Sc3PdNi2 (space group P4/mmm)
functional: r2SCAN+rVV10
volume: 16.2 Å³/atom

MgAg2MoSe4 (space group I-4)
functional: PET-OMat-S (machine-learned potential)
remark: not the ground state
volume: 26.9 Å³/atom

BaNi2Sb2 (space group I4/mmm)
functional: DFT-HSE06
remark: doubtful: it includes the strain energy of another functional's geometry
energy of formation: -0.62 eV/atom

W3CrO12 (space group Cm), +2% biaxial strain in the (001) plane
functional: DFT-r2SCAN
longest distance from W to its first shell of neighbours: 2.259 Å
strain normal to the (001) plane: -2.404 %

C14H4S12 (space group P-1)
functional: rVV10
volume: 15.2 Å³/atom
measured: volume 15.67 Å³/atom (292 K, diffraction)

Ba6Zn2HgIn3 (space group Immm)
functional: DFT-HSE06
volume: 37.6 Å³/atom

MgCd2Te3 (space group C2), +3% shear strain between [100] and [010]
functional: PET-MAD-S 1.6 (machine-learned potential)
energy relative to the unstrained cell: 1.500 meV/atom
shear stress: 0.507 GPa

C14H8Se2 (space group P21/c), at 3 GPa
functional: GW (G0W0 from PBE)
calculated smallest direct gap: 3.781 eV

Ir2Co2RhAl5 (space group C2/m)
functional: DFT-PBEsol
volume: 12.7 Å³/atom

Ta3W2Al6 (space group Cmmm)
functional: DFT-PBEsol
energy of formation: -0.09 eV/atom

Mg3Sn4GeO8 (space group Pm)
functional: r2SCAN+rVV10
energy of formation: -1.78 eV/atom

La2VNiO6 (space group R-3), -0.5% biaxial strain in the (0001) plane
functional: DFT-r2SCAN
remark: not the ground state
net moment: 0.30 μB/atom

C4H4Cl2 (space group P-1), at 4.5 GPa
functional: GW (G0W0 from HSE06)
calculated smallest direct gap: 4.629 eV

Al6GaP4As3 (space group R3m)
functional: r2SCAN+D3(BJ)
calculated smallest direct gap: 2.168 eV

CsBiS2 (space group R3m)
functional: TM
volume: 30.0 Å³/atom

BaMg2LaFe (space group P4/mmm)
functional: LAK
density of states within about 0.2 eV of the Fermi level: 0.796 states/eV per atom